Al2PAs (Pmn21) by PET-OMat-S+D3(BJ) (machine-learned potential) → isotropic shear modulus μ (Hill approximation) 42.49 GPa, Young's modulus E in the Hill approximation 108.5 GPa, polycrystalline Poisson's ratio ν (Hill average) 0.276, Vickers hardness predicted by an empirical model 6.416 GPa, longitudinal acoustic velocity (polycrystalline average) 6.665 km/s, shear sound speed (polycrystalline) 3.706 km/s
hcp Fe (P63/mmc) by MEAM (force field) → isotropic shear modulus μ (Hill approximation) 46.79 GPa, Young's modulus E in the Hill approximation 128.8 GPa, stiffness matrix element C11 234.6 GPa, stiffness matrix element C12 157.8 GPa, stiffness matrix element C13 124.4 GPa, stiffness matrix element C33 281.9 GPa [expt.: Fe (Im-3m): shear modulus = 78 GPa (polycrystal, 300 K); Fe (bcc, Im-3m): Young's modulus = 200 GPa (average)]
CGeSi₈ (Imm2) by PET-OMAD-S (machine-learned potential) → isotropic shear modulus μ (Hill approximation) 57.00 GPa, Young's modulus E in the Hill approximation 143.5 GPa, polycrystalline Poisson's ratio ν (Hill average) 0.258, Vickers hardness predicted by an empirical model 8.607 GPa, longitudinal acoustic velocity (polycrystalline average) 7.820 km/s, shear sound speed (polycrystalline) 4.464 km/s
ClLuPSc (R3m) by SevenNet-0 (machine-learned potential) → isotropic shear modulus μ (Hill approximation) 23.74 GPa, Young's modulus E in the Hill approximation 59.11 GPa, stiffness matrix element C11 87.60 GPa, stiffness matrix element C12 49.79 GPa, stiffness matrix element C13 16.38 GPa, stiffness matrix element C33 44.17 GPa
CdZnW2O8 (P2) by PET-MAD-S 1.6 (machine-learned potential) → isotropic shear modulus μ (Hill approximation) 36.62 GPa, Young's modulus E in the Hill approximation 100.7 GPa, polycrystalline Poisson's ratio ν (Hill average) 0.374, longitudinal acoustic velocity (polycrystalline average) 4.797 km/s, shear sound speed (polycrystalline) 2.149 km/s, Debye temperature from elastic wave velocities 317.4 K
diamond-cubic Ge (Fd-3m), at 8 GPa by GFN1-xTB (tight binding) → isotropic shear modulus μ (Hill approximation) 32.54 GPa, Young's modulus E in the Hill approximation 88.81 GPa, stiffness matrix element C11 140.5 GPa, stiffness matrix element C12 93.74 GPa, stiffness matrix element C44 40.59 GPa [expt.: Ge (Fd-3m) at ambient pressure: shear modulus = 55 GPa (polycrystal, 298 K), Young's modulus = 133 GPa (single crystal, 298 K, whisker, along its axis), C11 = 128.8 GPa (300 K), C12 = 48.3 GPa (single crystal, 298 K); Ge (diamond cubic, Fd-3m): C44 = 66.8 GPa (single crystal, 298 K, n-type, 45 ohm cm)]
PbS₅Sn₄ (I4/mmm) by GGA-PBEsol → isotropic shear modulus μ (Hill approximation) 31.84 GPa, Young's modulus E in the Hill approximation 81.40 GPa, stiffness matrix element C11 103.9 GPa, stiffness matrix element C12 65.09 GPa, stiffness matrix element C13 15.42 GPa, stiffness matrix element C33 151.4 GPa
ordered MnS₀.₈Se₀.₂ (R3m) by MACE-MPA-0 (machine-learned potential) → isotropic shear modulus μ (Hill approximation) 9.22 GPa, Young's modulus E in the Hill approximation 25.16 GPa, stiffness matrix element C11 48.87 GPa, stiffness matrix element C12 25.80 GPa, stiffness matrix element C13 20.66 GPa, stiffness matrix element C33 48.33 GPa
marcasite-type As₂Ru (Pnnm) by RPBE → isotropic shear modulus μ (Hill approximation) 97.79 GPa, Young's modulus E in the Hill approximation 235.3 GPa, polycrystalline Poisson's ratio ν (Hill average) 0.203, longitudinal acoustic velocity (polycrystalline average) 5.826 km/s, shear sound speed (polycrystalline) 3.556 km/s
Ag2InSn (Cmmm) by PET-MAD-S 1.6 (machine-learned potential) → isotropic shear modulus μ (Hill approximation) 13.60 GPa, Young's modulus E in the Hill approximation 37.94 GPa, polycrystalline Poisson's ratio ν (Hill average) 0.395, longitudinal acoustic velocity (polycrystalline average) 2.968 km/s, shear sound speed (polycrystalline) 1.236 km/s, Debye temperature from elastic wave velocities 151.0 K
AgPt₃ (Pm3̄m), on the lattice of CuPt3 by EAM (force field) → isotropic shear modulus μ (Hill approximation) 90.73 GPa, Young's modulus E in the Hill approximation 250.6 GPa, stiffness matrix element C11 427.3 GPa, stiffness matrix element C12 314.1 GPa, stiffness matrix element C44 124.5 GPa
Cd5HgS3Se3 (Cm) by Stillinger-Weber (force field) → isotropic shear modulus μ (Hill approximation) 33.17 GPa, Young's modulus E in the Hill approximation 83.48 GPa
ordered InGa₀.₅Al₀.₅O₃ (P6̄m2) by GGA-PBE → isotropic shear modulus μ (Hill approximation) 79.63 GPa, Young's modulus E in the Hill approximation 207.5 GPa, stiffness matrix element C11 269.3 GPa, stiffness matrix element C12 136.8 GPa, stiffness matrix element C13 122.8 GPa
AgAl₇ (P6̄m2) by PET-OMat-S (machine-learned potential) → isotropic shear modulus μ (Hill approximation) 10.35 GPa, Young's modulus E in the Hill approximation 29.71 GPa, stiffness matrix element C11 105.9 GPa, stiffness matrix element C12 71.57 GPa, stiffness matrix element C13 56.80 GPa, stiffness matrix element C33 109.1 GPa
ordered Cd₀.₅Zn₀.₅S (P3m1), on the lattice of CdZnSe2 by GGA-PBEsol → isotropic shear modulus μ (Hill approximation) 23.29 GPa, Young's modulus E in the Hill approximation 56.93 GPa, stiffness matrix element C11 64.48 GPa, stiffness matrix element C12 20.64 GPa, stiffness matrix element C13 14.25 GPa
CoNiRu₂ (P6̄m2) by SevenNet-0 (machine-learned potential) → isotropic shear modulus μ (Hill approximation) 55.02 GPa, Young's modulus E in the Hill approximation 153.1 GPa, stiffness matrix element C11 303.8 GPa, stiffness matrix element C12 230.5 GPa, stiffness matrix element C13 157.3 GPa, stiffness matrix element C33 405.1 GPa
Sn2Si4C5Ge (Cm) by PET-OMAD-S (machine-learned potential) → isotropic shear modulus μ (Hill approximation) 98.78 GPa, Young's modulus E in the Hill approximation 243.2 GPa, polycrystalline Poisson's ratio ν (Hill average) 0.231, Vickers hardness predicted by an empirical model 14.91 GPa, longitudinal acoustic velocity (polycrystalline average) 7.573 km/s, shear sound speed (polycrystalline) 4.479 km/s
CaF₆InLi (P3̄1c) by PET-MAD-S 1.6 (machine-learned potential) → isotropic shear modulus μ (Hill approximation) 28.33 GPa, Young's modulus E in the Hill approximation 73.76 GPa, stiffness matrix element C11 97.40 GPa, stiffness matrix element C12 46.77 GPa, stiffness matrix element C13 48.72 GPa, stiffness matrix element C33 78.16 GPa
wurtzite AsIn (P6₃mc) by GFN1-xTB (tight binding) → isotropic shear modulus μ (Hill approximation) 14.65 GPa, Young's modulus E in the Hill approximation 40.25 GPa, stiffness matrix element C11 73.58 GPa, stiffness matrix element C12 44.42 GPa, stiffness matrix element C13 37.84 GPa, stiffness matrix element C33 90.76 GPa [expt.: AsIn (F-43m): shear modulus = 29.5 GPa (isotropic average of measured elastic constants), Young's modulus = 76 GPa (polycrystal)]
Au5Sb (R32) by MACE-MPA-0 (machine-learned potential) → isotropic shear modulus μ (Hill approximation) 9.34 GPa, Young's modulus E in the Hill approximation 27.26 GPa, stiffness matrix element C11 124.2 GPa, stiffness matrix element C12 107.1 GPa, stiffness matrix element C13 103.5 GPa, stiffness matrix element C33 118.0 GPa
AgAlO₈W₂ (C2/c) by PET-MAD-S 1.6 (machine-learned potential) → isotropic shear modulus μ (Hill approximation) 55.06 GPa, Young's modulus E in the Hill approximation 145.8 GPa, polycrystalline Poisson's ratio ν (Hill average) 0.325, longitudinal acoustic velocity (polycrystalline average) 5.216 km/s, shear sound speed (polycrystalline) 2.659 km/s, Debye temperature from elastic wave velocities 396.4 K
Li2CaSrH6 (P4/mmm) by PET-OMat-S (machine-learned potential) → isotropic shear modulus μ (Hill approximation) 48.85 GPa, Young's modulus E in the Hill approximation 106.8 GPa, stiffness matrix element C11 110.3 GPa, stiffness matrix element C12 12.31 GPa, stiffness matrix element C13 9.44 GPa, stiffness matrix element C33 110.9 GPa
Cd₂PbS₃ (Cc), Cc order by GGA-PBE → isotropic shear modulus μ (Hill approximation) 7.15 GPa, Young's modulus E in the Hill approximation 20.24 GPa, maximum zone-centre phonon frequency ω_max of the modelled cell 267.2 cm-1, energy per atom referenced to the Imm2 atomic arrangement -1.634 meV/atom, polycrystalline Poisson's ratio ν (Hill average) 0.415, longitudinal acoustic velocity (polycrystalline average) 3.149 km/s
AlCo₄LiSe₈ (F4̄3m) by PET-OMat-S (machine-learned potential) → isotropic shear modulus μ (Hill approximation) 26.30 GPa, Young's modulus E in the Hill approximation 70.27 GPa, stiffness matrix element C11 95.07 GPa, stiffness matrix element C12 59.62 GPa, stiffness matrix element C44 34.26 GPa, polycrystalline Poisson's ratio ν (Hill average) 0.336
ScCu2AlO4 (P-3m1) by GGA-PBE → isotropic shear modulus μ (Hill approximation) 55.92 GPa, Young's modulus E in the Hill approximation 148.9 GPa, stiffness matrix element C11 216.1 GPa, stiffness matrix element C12 75.04 GPa, stiffness matrix element C13 94.77 GPa
LaYAl2O6 (P4/mmm) by MACE-MPA-0 (machine-learned potential) → isotropic shear modulus μ (Hill approximation) 123.3 GPa, Young's modulus E in the Hill approximation 305.2 GPa, stiffness matrix element C11 333.6 GPa, stiffness matrix element C12 126.9 GPa, stiffness matrix element C13 122.1 GPa, stiffness matrix element C33 338.5 GPa
As₃Ga₂In₄P₃ (Cm) by PET-OMat-S (machine-learned potential) → isotropic shear modulus μ (Hill approximation) 31.36 GPa, Young's modulus E in the Hill approximation 79.35 GPa, polycrystalline Poisson's ratio ν (Hill average) 0.265, Vickers hardness predicted by an empirical model 4.735 GPa, longitudinal acoustic velocity (polycrystalline average) 4.485 km/s, shear sound speed (polycrystalline) 2.535 km/s
CrO₄W (P4̄2₁m) by PET-OMat-S (machine-learned potential) (remark: doubtful: it relaxed to a cell whose proportions differ from the given one's by over 8%) → isotropic shear modulus μ (Hill approximation) 99.73 GPa, Young's modulus E in the Hill approximation 257.6 GPa, polycrystalline Poisson's ratio ν (Hill average) 0.291, longitudinal acoustic velocity (polycrystalline average) 6.789 km/s, shear sound speed (polycrystalline) 3.683 km/s, Debye temperature from elastic wave velocities 545.4 K
cinnabar-type HgSe (P3221) by r2SCAN+rVV10 → isotropic shear modulus μ (Hill approximation) 14.10 GPa, Young's modulus E in the Hill approximation 35.72 GPa, total energy per atom referenced to the zinc-blende (B3) structure -25.51 meV/atom, polycrystalline Poisson's ratio ν (Hill average) 0.267 [expt.: HgSe (F-43m): shear modulus = 14.8 GPa (isotropic average of measured elastic constants), Poisson's ratio = 0.361 (isotropic average of measured elastic constants)]
ordered Cd₀.₅Hg₀.₅S₀.₅Te₀.₅ (P3m1) by Stillinger-Weber (force field) → isotropic shear modulus μ (Hill approximation) 20.67 GPa, Young's modulus E in the Hill approximation 54.63 GPa, stiffness matrix element C11 78.81 GPa, stiffness matrix element C12 39.48 GPa, stiffness matrix element C13 34.36 GPa, stiffness matrix element C33 85.63 GPa
ordered Sn₁.₅Ge₁.₅N₄ (P6̄) by PET-OMAD-S+D3(BJ) (machine-learned potential) → isotropic shear modulus μ (Hill approximation) 56.06 GPa, Young's modulus E in the Hill approximation 141.3 GPa, stiffness matrix element C11 160.6 GPa, stiffness matrix element C12 73.47 GPa, stiffness matrix element C13 37.54 GPa, stiffness matrix element C33 277.9 GPa
MoSe₂Ti (P3̄m1) by PET-OMat-S (machine-learned potential) → isotropic shear modulus μ (Hill approximation) 68.18 GPa, Young's modulus E in the Hill approximation 174.4 GPa, stiffness matrix element C11 179.4 GPa, stiffness matrix element C12 72.19 GPa, stiffness matrix element C13 127.0 GPa, stiffness matrix element C33 220.7 GPa